DFT results

We ran DFT (PBEsol) on cubic AlF3 ((001)-plane biaxial strain: +1%) and found that its V/N is 11.9 Å³ per atom. In experiments on unstrained AlF3 (R-3c), the volume is 10.92 Å³/atom (diffraction). When BiRuO3 in R3c, No. 161 (-1.5% uniaxial strain parallel to [0001]) is calculated with SevenNet-l3i5 (machine-learned potential), the V/N is 12.7 Å³ per atom. When LuSc2AlN4 in I-4m2 is calculated with AM05, the V/N is 11.1 Å³ per atom. We ran DFT (PBE) on YTlO3 in R32 and found that its V/N is 15.0 Å³ per atom.